Computed values

Compound	Space group	System	Method	Volume [Å³ per atom]	lab value
SnGe3Se4	Pm, No. 6	-	DFT-LDA	22.8	-
Cd4SeTe3	R3m, No. 160	external pressure of 6 GPa	Stillinger-Weber (force field)	28.8	-
TaYO4	P-4m2, No. 115	-	r²SCAN	11.4	TaYO4 (P2/c): volume = 12.21 Å³/atom (diffraction)
HfSiC2	P3m1	-	GGA-PBEsol	13.0	-
AgMo	P4/mmm, No. 123	(001) biaxial strain, ε = -1.2%	GGA-PBEsol	15.5	-
ZrAl2SrO6	R32, No. 155	-	GGA-PBEsol	10.2	-
Pd4GeSi	P-6m2, No. 187	-	GGA-PBEsol	14.2	-
ZnCa2O2Cl2	I4/mmm, No. 139	external pressure of 10 GPa	PBEsol+D3	14.2	-
CoMgO2	R-3m, No. 166	-	rigid-ion Morse (force field)	9.5	-
AlFe2Mn	R-3m, No. 166	(11-20) biaxial strain, ε = -1%	DFT-LDA	10.5	-
Ti5Zr	P-6m2, No. 187	external pressure of 10 GPa	EAM (force field)	17.3	-
4H-SiC	P63mc	at 9 GPa	Vashishta (force field)	9.9	SiC (R3m) at ambient pressure: volume = 10.33 Å³/atom (diffraction)
CdK2Se2O6	R-3m, No. 166	-	revTPSS	16.6	volume = 16.14 Å³/atom (298 K, diffraction)
Ga2AgLiO4	P3m1, No. 156	-2.4% strain applied along the [0001] axis	GGA-PBEsol	11.9	-
ZrTiMo2Si4	Pmm2	-2% uniaxial strain along [001]	GGA-PBE	15.7	-
Fe3Li3TeO8	R-3m, No. 166	+1.6% strain applied along the [0001] axis	GGA-PBEsol	10.4	-
Cd2SeTe	R3m	-2% biaxial strain in the (0001) plane	Stillinger-Weber (force field)	29.9	-
MoNbS4	P-3m1, No. 164	(0001) biaxial strain, ε = +1.6%	r2SCAN+D3(BJ)	19.1	-
HgPbS2	R-3m, No. 166	external pressure of 1 GPa	DFT-LDA	21.8	-
NbTaN2	P3m1, No. 156	external pressure of 2.5 GPa	r²SCAN	12.9	-
Ba4Nb2O9	P-3m1	-	GGA-PBE	17.3	-
Fe3PtNi8	Pmmm	-3% biaxial strain in the (001) plane	GGA-PBEsol	10.8	-
alpha-Mg3Sb2	-	-	GGA-PBEsol	25.8	volume = 26.18 Å³/atom (diffraction)
rutile GeO2	P42/mnm, No. 136	-	PET-OMAD-S (machine-learned potential)	9.4	volume = 9.21 Å³/atom (diffraction)
ZnSnO3	C2/m	-	SevenNet-l3i5 (machine-learned potential)	14.3	-
Co2RuSi6	P-3m1, No. 164	external pressure of 10 GPa	GGA-PBE	12.9	-
BiNaO2	R-3m, No. 166	-	SevenNet-0+D3(BJ) (machine-learned potential)	14.9	BiNaO2 (C2/c): volume = 15.60 Å³/atom (diffraction)
MgSiO3	Pbcn	-	PET-OMAD-S+D3(BJ) (machine-learned potential)	10.6	volume = 10.75 Å³/atom (diffraction)
Sn6GeSi9	R3m, No. 160	-0.5% strain applied along the [11-20] axis	GFN1-xTB (tight binding)	26.0	-
In2BP3	P3m1	-	GGA-PBEsol	20.6	-
Zr2CaBaO6	I-42m, No. 121	-	GGA-PBEsol	13.7	-
Sn2Cu3Ni3	R-3m, No. 166	external pressure of 4 GPa	MACE-MPA-0 (machine-learned potential)	13.2	-